First-principles data

Compound	Space group	System	Method	Remark	Calculated minimum direct band gap [eV]	measured
La2GeI2	R-3m	2D slab, number of layers: 2	DFT-LDA	-	0.315	-
RbAuC2(110)	P4/mmm	15.8 Å thick layer	HSE06 hybrid DFT	-	2.967	-
strontium orthosilicate	P21/m	-	HISS	-	7.117	-
BaSr5O6	C2/m	(010) surface, 16.5 Å film	SG4	-	1.797	-
CaScAuTe3(001)	P21/m	9.6 Å thick layer	HISS	-	1.291	-
Ga2Al3P5	R3m	-	r2SCAN-L	-	2.249	-
NaCuBrI	P3m1	-	r2SCAN meta-GGA	-	1.817	-
HgZn4SeTe4	R3m	(11-20) surface, 6.4 Å film	DFT (PBEsol)	-	1.504	-
InSiO3(11-20)	P-31m	7.1 Å thick layer	DFT (PBEsol)	-	2.235	-
Li2TlAsI6	-	(11-20) surface slab, thickness: approx. 11 Å, indexing: ordered cell, substitution: Br for outermost I	HSE12	doubtful: a label or description may not fit the structure that was computed	2.636	-
Pb2CdS3(100)	Imm2	8.4 Å thick layer	DFT-LDA	-	1.106	-
Sr2MgSb2	Cmc21	-	SCAN+rVV10	-	1.409	-
In2Al2P3As	P3m1	(11-20) surface, 6.1 Å film	sX-LDA	-	1.552	-
GeSc2Te4(100)	I-4m2	5.8 Å thick layer	DFT (PBEsol)	-	1.133	-
tetragonal lanthanum niobate(101)	-	9.7 Å thick layer	r2SCAN+rVV10+SOC	-	4.754	bulk LaNbO4 (monoclinic fergusonite, C2/c): band gap 4.35 eV (powder, UV-vis diffuse reflectance)
CsBeBr3(010)	Cmc21	14.2 Å thick layer	TM	doubtful: the cells may differ in a second way, such as a distortion that only some of them made, so their differences needn't come from the stated change	4.674	-
Rb2MgHF3	-	(100) film, about 10 Å thick ({100} on the underlying tetragonal axes), with Cs for the outermost Rb	HSE06 hybrid DFT	-	4.265	-
RbTlS	P3m1	-	HSE06 hybrid DFT	-	2.218	-
SnGeO4	I41md	(110) surface, 9.2 Å film	optB88-vdW	-	1.101	-
dibarium trisilicate	P21/c	-	r2SCAN meta-GGA	-	5.216	-
strontium monofluorophosphate	P21/c	-	r2SCAN+D3(BJ)-ATM	-	6.515	-
W2SnS4Se2	Cm	-	HSE06@PBE	-	0.935	-
KNaGe2As2	P3m1	-	HSE06 hybrid DFT	-	1.054	-
MgB2F8	C2/m	2D slab, number of layers: 1	r2SCAN meta-GGA	-	9.460	-